Calculated properties

## AgBeAlTe3 [#4]
HSE06 hybrid DFT results
V/N: 27.7 A^3/atom

## Sc2OsRh [#225]
r2SCAN meta-GGA results
V/N: 16.4 A^3/atom

## MoMn2FeAs2 [#115]
r2SCAN meta-GGA results
V/N: 15.2 A^3/atom

## LuNiGe [#62]
r2SCAN meta-GGA results
V/N: 16.6 A^3/atom

## Sr2GaTaO6 [I4/m]
r2SCANh results
V/N: 12.2 A^3/atom
experimental value: volume 12.27 Å³/atom (298 K, diffraction)

## KNi3P2 [P63/mmc]
r2SCAN meta-GGA results
V/N: 15.9 A^3/atom

## scandium orthoaluminate perovskite
r2SCAN meta-GGA results
V/N: 9.3 A^3/atom
experimental value: volume 9.30 Å³/atom (293 K, diffraction)

## RuSbS [#216]
DFT (PBE) results
V/N: 22.2 A^3/atom

## thiogallate-type cadmium aluminum sulfide
r2SCAN meta-GGA results
V/N: 22.7 A^3/atom
experimental value: volume 22.82 Å³/atom (diffraction)

## CsMgBi [#129]
r2SCAN+rVV10 results
V/N: 37.5 A^3/atom

## BaP3 [#12]
r2SCAN meta-GGA results
V/N: 24.7 A^3/atom

## Ti5Ga [#187]
DFT (PBE) results
V/N: 16.9 A^3/atom

## RbKFeCl5 [Pmmm]
r2SCAN+U results
V/N: 29.9 A^3/atom

## Ce3Pd4Si4 [#71]
r2SCAN meta-GGA results
V/N: 19.8 A^3/atom

## Co9Ni7H4 [P-3m1]
r2SCAN meta-GGA results
V/N: 8.9 A^3/atom

## caesium tetrachloromercurate [#139]
r2SCAN+rVV10 results
V/N: 34.0 A^3/atom
experimental value: Cs2HgCl4 (Pnma): volume 35.76 Å³/atom (295 K, diffraction)